Calculated properties

When CsCl-type ZnYb is calculated with r²SCAN (remark: doubtful), the average nearest-neighbor distance ⟨d<sub>NN</sub>⟩ is 3.071 Å, the lattice constant a is 3.546 Å and the ⟨d<sub>NN</sub>⟩ (Zn site, 8-fold coordination) is 3.071 Å. In the lab, it shows a = 3.629 Å (diffraction).

When monoclinic magnesium vanadium iodide MgVI<sub>4</sub> [C2/m] (spiral order, spins rotating in 120° steps) is calculated with rev-vdW-DF2, the average nearest-neighbor distance ⟨d<sub>NN</sub>⟩ is 2.875 Å.

When Cs2K3AuO2Te [P-4m2] (on the lattice of K3Rb2AuO2Te) is calculated with HSE06, the average nearest-neighbor distance ⟨d<sub>NN</sub>⟩ is 2.603 Å and the ⟨d<sub>NN</sub>⟩ (Cs site, 2-fold coordination) is 2.784 Å.

We ran r²SCAN on trigonal RuNi<sub>2</sub>Al<sub>3</sub> intermetallic [P-3m1] ((11-20) biaxial strain, ε<sub>∥</sub> = +1.5%, ε<sub>⊥</sub> = 0) and found that its average nearest-neighbor distance ⟨d<sub>NN</sub>⟩ is 2.515 Å, its shortest Ni–neighbor distance in the first coordination shell is 2.501 Å and its maximum distance from Ni to its first-shell neighbors is 2.569 Å.